First-principles data

According to DFT-PBEsol, Sc2HfN3 (Immm) (remark: without LO-TO splitting) has a highest optical phonon frequency at Γ of 573 cm-1.
At the DFT-r2SCAN level, AuSn (P6/mmm) (in the unit cell of CuSn) (remark: without LO-TO splitting) shows a highest optical phonon frequency at Γ of 242 cm-1.
At the DFT-HSE06 level, Zn4S3Te (R3m) (-4.5% uniaxial strain along [0001], other dimensions held) (remark: without LO-TO splitting) shows a highest optical phonon frequency at Γ of 357 cm-1.
At the DFT-PBEsol level, Cu₂MnSiSe₄ (I4̄2m) ((001) plane strained biaxially by +1.6%) (remark: without LO-TO splitting) shows a highest optical phonon frequency at Γ of 383 cm-1.
According to DFT-PBEsol, ordered Tl₂Sb₀.₅As₀.₅Bi (I4̄) (remark: without LO-TO splitting) has a highest optical phonon frequency at Γ of 167 cm-1.
According to DFT-PBEsol, MgZn3Se4 (Pm) (remark: without LO-TO splitting) has a highest optical phonon frequency at Γ of 300 cm-1.
According to PET-OMat-S (machine-learned potential), Ni₅AuSn₆ (R3̄) (remark: without LO-TO splitting) has a highest optical phonon frequency at Γ of 245 cm-1.
At the DFT-PBEsol level, RbMnSe₂ (I4̄m2) (remark: without LO-TO splitting) shows a highest optical phonon frequency at Γ of 254 cm-1.
According to DFT-HSE06, CdNiC₂O₆ (R3̄) ((0001) plane strained biaxially by -1%) (remark: without LO-TO splitting) has a highest optical phonon frequency at Γ of 1469 cm-1.
At the r²SCAN+D3(BJ)-ATM level, CsSrH₂F (P4/mmm) (in the unit cell of CsCaH₂F) (remark: without LO-TO splitting) shows a highest optical phonon frequency at Γ of 1342 cm-1.
At the DFT-r2SCAN level, BaLuO6I (P312) (+1% biaxial strain in the (0001) plane) (remark: without LO-TO splitting) shows a highest optical phonon frequency at Γ of 684 cm-1.
At the DFT-HSE06 level, Ag₂ZnSiO₄ (Pc) (+1% [001] uniaxial strain, lateral dimensions fixed) (remark: without LO-TO splitting) shows a highest optical phonon frequency at Γ of 924 cm-1.
According to DFT-PBEsol, CoPt₃O₆ (Cmmm) (remark: not the ground state; without LO-TO splitting) has a highest optical phonon frequency at Γ of 726 cm-1.
At the DFT-HSE06 level, Ba2Au2Sn (Immm) (+1.5% biaxial strain in the (100) plane) (remark: without LO-TO splitting) shows a highest optical phonon frequency at Γ of 99 cm-1.
At the DFT-PBEsol level, V3Zn6Al2Ga (C2/m) (-1.5% biaxial strain in the (001) plane) (remark: without LO-TO splitting) shows a highest optical phonon frequency at Γ of 378 cm-1.
At the MACE-MPA-0 (machine-learned potential) level, MgFeO₄ (Pnc2) (in the unit cell of MgRuO₄) (remark: without LO-TO splitting) shows a highest optical phonon frequency at Γ of 469 cm-1.
At the DFT-r2SCAN level, SrNiF₆ (R3̄m) ((112̄0) plane strained biaxially by -4.5%) (remark: without LO-TO splitting) shows a highest optical phonon frequency at Γ of 674 cm-1.
At the rigid-ion Morse (force field) level, CaZnO2 (I41/amd) (remark: without LO-TO splitting) shows a highest optical phonon frequency at Γ of 609 cm-1.
According to DFT-r2SCAN, ordered AlP₀.₄As₀.₄Sb₀.₂ (R3m) (at 3 gigapascals) (remark: without LO-TO splitting) has a highest optical phonon frequency at Γ of 472 cm-1.
At the DFT-HSE06 level, LuHfN (P-6m2) (remark: without LO-TO splitting) shows a highest optical phonon frequency at Γ of 558 cm-1.
At the rVV10 level, SrCdAsI (R3̄m) (remark: without LO-TO splitting) shows a highest optical phonon frequency at Γ of 169 cm-1.
According to PET-OMat-S (machine-learned potential), NbCoPb (F4̄3m) (remark: without LO-TO splitting) has a highest optical phonon frequency at Γ of 222 cm-1.
According to DFT-PBEsol, Zr₃C₂ (P3̄m1) (remark: without LO-TO splitting) has a highest optical phonon frequency at Γ of 575 cm-1.
At the PET-OMat-S (machine-learned potential) level, TiRh₂Al₃ (P4/mmm) ((001) plane strained biaxially by -0.75%) (remark: without LO-TO splitting) shows a highest optical phonon frequency at Γ of 368 cm-1.
At the DFT-HSE06 level, Ti₄ZnInN₂ (P6̄m2) (-2% [11̄00] uniaxial strain) (remark: without LO-TO splitting) shows a highest optical phonon frequency at Γ of 633 cm-1.
According to r²SCAN+D3(BJ), LiAuCl2 (I-42d) (remark: without LO-TO splitting) has a highest optical phonon frequency at Γ of 373 cm-1.
According to DFT-HSE06, NbMo₃ (Immm) (at 8 gigapascals) (remark: without LO-TO splitting) has a highest optical phonon frequency at Γ of 292 cm-1.
According to DFT-PBEsol, PbCdSe₂ (P4/nmm) (remark: without LO-TO splitting) has a highest optical phonon frequency at Γ of 162 cm-1.
At the DFT-PBEsol level, Ag2Zn (I4/mmm) (+2.4% biaxial strain in the (100) plane) (remark: without LO-TO splitting) shows a highest optical phonon frequency at Γ of 171 cm-1.
According to DFT-r2SCAN, Zr₂AgAl (P4/mmm) (+1.5% [110] uniaxial strain) (remark: without LO-TO splitting) has a highest optical phonon frequency at Γ of 301 cm-1.
In experiments on unstrained MgSiO3 (R-3), the highest zone-centre phonon is 802 cm⁻¹ (powder, 293 K, Raman spectroscopy). According to DFT-PBEsol, post-perovskite MgSiO₃ (+2% [010] uniaxial strain, lateral dimensions fixed) (remark: without LO-TO splitting) has a highest optical phonon frequency at Γ of 793 cm-1.
At the PET-OMat-S (machine-learned potential) level, CdN6 (C2) (remark: without LO-TO splitting) shows a highest optical phonon frequency at Γ of 2244 cm-1.